DFT results

## Bi<sub>3</sub>SbTe<sub>6</sub> (Cm, monoclinic), -1% biaxial strain in the (100) plane
PBE+D3(BJ) results
computed minimum vertical band gap: 0.205 eV

## diamond (carbon), at 4 GPa
GGA-PBEsol results
computed minimum vertical band gap: 5.607 eV
measured: C (diamond, Fd-3m) at ambient pressure: smallest direct gap 7.3 eV (Γ25'v to Γ15c)

## hexagonal InGaO<sub>3</sub>
HSE results
computed minimum vertical band gap: 3.503 eV
measured: InGaO3 (β-Ga2O3 type, C2/m): band gap 3.3 eV (approximate)

## Ga<sub>5</sub>AlN<sub>6</sub> (P3m1, trigonal), +1.2% biaxial strain in the (0001) plane
vdW-DF-cx results
computed minimum vertical band gap: 2.074 eV

## tetragonal BiOCl (P4/nmm), +4.5% uniaxial strain along [110], other dimensions held
HSE06@PBE results
computed minimum vertical band gap: 3.743 eV
measured: unstrained BiOCl (P4/nmm): smallest direct gap 3.5 eV (298 K, optical absorption)

## rutile magnesium fluoride, started as rutile
GGA-PBE results
computed minimum vertical band gap: 7.444 eV
measured: band gap 12.4 eV (reflectance)

## In2GaAlS6 (P-6m2)
PBE0@PBE results
computed minimum vertical band gap: 2.014 eV

## BeCd<sub>3</sub>O<sub>4</sub> (P3m1, trigonal)
HSE06@PBE results
computed minimum vertical band gap: 1.459 eV